DFT results

LiFeMo2O8 [P-1] by r²SCAN+U => cell volume per atom 13 Å3/atom [experimental value: volume = 13.14 Å³/atom (173 K, diffraction)]
TmPt4Tl [F-43m] by r2SCAN meta-GGA => cell volume per atom 18 Å3/atom
YMn2Co2 [I4/mmm] by DFT (PBE) => cell volume per atom 15 Å3/atom
CsLuI4 [I-4] by r²SCAN+rVV10 => cell volume per atom 46 Å3/atom
Cs2Ca3Br8 [R-3m] by r2SCAN meta-GGA => cell volume per atom 45 Å3/atom
defect chalcopyrite Hg2GeSe4 [I-4] by DFT (PBE) => cell volume per atom 28 Å3/atom [experimental value: volume = 25.93 Å³/atom (diffraction)]
L21 Ni2MnAl by DFT (PBE) => cell volume per atom 12 Å3/atom
LaMg4Cu [P-62m] by r2SCAN meta-GGA => cell volume per atom 23 Å3/atom
Co2Mn3O8 [Pmn2_1] by r²SCAN+U => cell volume per atom 10 Å3/atom [experimental value: volume = 10.16 Å³/atom (diffraction)]
RbAg [Pm-3m] by DFT (PBE) => cell volume per atom 41 Å3/atom
Li3ZnF5 [I4_1], ISPIN = 1 by r²SCAN+U => cell volume per atom 10 Å3/atom
Co3Fe2F15 [P-1] by r²SCAN+U => cell volume per atom 14 Å3/atom